Within DFT (PBEsol), cubic SnPdRhTi in F-43m, #216 (15 GPa) is found to have a volume per atom of 14.8 Å³/atom.
Within MACE-MPA-0 (machine-learned potential), monoclinic NiTi3Si4 in Pm, #6 is found to have a volume per atom of 14.0 Å³/atom.
Within PBE+D3, H-LaBO3 in P21/m (+2% uniaxial strain along [001]) is found to have a volume per atom of 13.0 Å³/atom. As measured, unstrained LaBO3 (P21/m) has a volume of 12.86 Å³/atom (diffraction).
Within PET-OMAD-S (machine-learned potential), monoclinic AlGa2ScS6 in Cm, #8 (3 GPa) is found to have a volume per atom of 18.7 Å³/atom.
Within PBE+D3(BJ), hexagonal NbNiS4 in P-6m2, #187 is found to have a volume per atom of 17.6 Å³/atom.
Janus SnSSe in P3m1 was studied in DFT-LDA, where its volume per atom equals 23.0 Å³/atom.
Within DFT (PBEsol), rhombohedral GaAlN2 in R-3m, #166 is found to have a volume per atom of 8.8 Å³/atom.
tetragonal Ga4InN5 in I-4m2, #119 was studied in PBE+D3, where its volume per atom equals 12.5 Å³/atom.